First-principles data

Ca5CdWO6F6 in P1 by DFT (r2SCAN) -> calculated minimum direct band gap 3.76 eV, calculated E<sub>g</sub>^SOC 3.67 eV
K2 O3 Ti1 in Cc by DFT (r2SCAN) -> calculated minimum direct band gap 4.57 eV
Li2Ta4O11 in R-3c by r2SCANh -> calculated minimum direct band gap 5.00 eV, calculated E<sub>g</sub>^SOC 4.70 eV, ρ 7.48 g/cc, E<sub>compound</sub> − E<sub>competing</sub> phases 29 meV/atom
As2 Mg4 Te3 Zn2 in R-3m by hybrid DFT (HSE06) -> calculated minimum direct band gap 1.69 eV
Bi1 N1 O4 in Pcca by hybrid DFT (HSE06) -> calculated minimum direct band gap 4.14 eV, calculated E<sub>g</sub>^SOC 3.45 eV
Cr1 Cu1 O2 in R-3m by r2SCAN+U -> calculated minimum direct band gap 2.65 eV; vs measured: smallest direct gap 3.24 eV (powder, 295 K, diffuse reflectance)
Ba1 O2 Zn1 in I-42d by hybrid DFT (HSE06) -> calculated minimum direct band gap 3.94 eV
Al1 C3 Lu3 in Pnma by r2SCANh -> calculated minimum direct band gap 0.60 eV, calculated E<sub>g</sub>^SOC 0.56 eV, ρ 9.67 g/cc
Al3 Sb1 Te3 in Pmm2 by hybrid DFT (HSE06) -> calculated minimum direct band gap 1.58 eV, calculated E<sub>g</sub>^SOC 1.40 eV
Mg1 O2 Zn1 in Pna2<sub>1</sub> by hybrid DFT (HSE06) -> calculated minimum direct band gap 3.89 eV; vs measured: Mg1 O2 Zn1 (alloy, P63mc): band gap 4.5 eV (film)
Al1 Be1 Ga1 N4 Si1 in I-4 by hybrid DFT (HSE06) -> calculated minimum direct band gap 4.60 eV
Na2Zn2O3 in P43212 by hybrid DFT (HSE06) -> calculated minimum direct band gap 2.94 eV
Ge5V6O25 in R-3 by hybrid DFT (HSE06) -> calculated minimum direct band gap 4.02 eV
Al1 As4 Ga2 In1 in Pmn2<sub>1</sub> by hybrid DFT (HSE06) -> calculated minimum direct band gap 1.42 eV, calculated E<sub>g</sub>^SOC 1.31 eV
Bi2 S1 Se2 in Pnma by hybrid DFT (HSE06) -> calculated minimum direct band gap 1.44 eV, calculated E<sub>g</sub>^SOC 0.91 eV
Ga1 O6 Sb1 Sn1 in P4<sub>2</sub>nm by hybrid DFT (HSE06) -> calculated minimum direct band gap 3.13 eV, calculated E<sub>g</sub>^SOC 3.13 eV, ρ 6.73 g/cc, E<sub>compound</sub> − E<sub>competing</sub> phases -6 meV/atom
LiBiO2 in Ibam by hybrid DFT (HSE06) -> calculated minimum direct band gap 3.41 eV, calculated E<sub>g</sub>^SOC 3.21 eV, ρ 7.06 g/cc, E<sub>compound</sub> − E<sub>competing</sub> phases 9 meV/atom
Ge1 O2 in C2/c by hybrid DFT (HSE06) -> calculated minimum direct band gap 5.43 eV; vs measured: Ge1 O2 (rutile, P42/mnm): band gap 4.6 eV
Cs2 In1 Ir1 Se2 Te2 in R-3m by hybrid DFT (HSE06) -> calculated minimum direct band gap 1.21 eV, calculated E<sub>g</sub>^SOC 0.85 eV
Bi2 O3 in I2<sub>1</sub>3 by hybrid DFT (HSE06) -> calculated minimum direct band gap 3.36 eV, calculated E<sub>g</sub>^SOC 2.75 eV, ρ 8.46 g/cc, E<sub>compound</sub> − E<sub>competing</sub> phases 97 meV/atom; vs measured: Bi2 O3 (α (bismite), P21/c): density 9.37 g/cm³ (calculated from unit cell, X-ray density); Bi2 O3 (α, monoclinic, P21/c): band gap 2.85 eV; Bi2 O3 (β, tetragonal, P-421c): band gap 2.58 eV
Ba1 La1 O1 Sb1 in P4/nmm by hybrid DFT (HSE06) -> calculated minimum direct band gap 0.55 eV, calculated E<sub>g</sub>^SOC 0.34 eV
Mn1 O8 Sn3 in P2/c by r2SCAN+rVV10 -> calculated minimum direct band gap 2.19 eV
Hf1 Nb1 O4 in P2<sub>1</sub>/c by DFT (r2SCAN) -> calculated minimum direct band gap 0.23 eV
cadmium thiogallate (CdGa<sub>2</sub>S<sub>4</sub>) by hybrid DFT (HSE06) -> calculated minimum direct band gap 3.31 eV; vs measured: smallest direct gap 3.44 eV (optical absorption)